{"compound": "Ba2ZrSnO6", "space_group": "Fm-3m", "method": "HSE", "theoretical bandgap energy [eV]": 5.94, "measured": "BaZr0.5Sn0.5O3 (alloy, Pm-3m): band gap = 4.2 eV (UV-vis diffuse reflectance at room temperature)"}